Calculated properties

1. ordered Sc0.5Al0.5N in P-4m2: DFT (PBE) average volume per atom 13 Å³ per atom
2. hexagonal close-packed Zn: DFT (PBEsol) average volume per atom 14 Å³ per atom [expt.: volume = 15.21 Å³/atom (diffraction)]
3. TiWRuAl in F-43m: PET-OMAD-S (machine-learned potential) average volume per atom 15 Å³ per atom
4. CuAu-I Ga0.5Al0.5As, +1.2% equibiaxial strain in (110): PET-MAD-S 1.6 (machine-learned potential) average volume per atom 23 Å³ per atom
5. antifluorite Na2S in Fm-3m, +3% biaxial strain in the (110) plane: DFT (PBEsol) average volume per atom 24 Å³ per atom [expt.: unstrained Na2S (Fm-3m): volume = 23.39 Å³/atom (diffraction)]
6. Sc2AlN3 in I4/mmm: PET-MAD-S 1.6 (machine-learned potential) average volume per atom 10 Å³ per atom
7. Ta2NbN3 in P-6m2: r2SCAN meta-GGA average volume per atom 11 Å³ per atom
8. hexagonal ZnS, +3% equibiaxial strain in (0001): DFT (PBEsol) average volume per atom 20 Å³ per atom [expt.: unstrained ZnS (P63mc): volume = 19.81 Å³/atom (diffraction)]
9. rhombohedral LaAlO3 in R-3c, at 9 GPa: DFT (PBEsol) average volume per atom 10 Å³ per atom [expt.: LaAlO3 (R-3c) at ambient pressure: volume = 10.85 Å³/atom (diffraction)]
10. YTlTe2 in R-3m: DFT-LDA average volume per atom 32 Å³ per atom
11. NbMo2 in I4/mmm: DFT (PBE) average volume per atom 16 Å³ per atom
12. CaNi2Si2 in I4/mmm: DFT (PBE) average volume per atom 15 Å³ per atom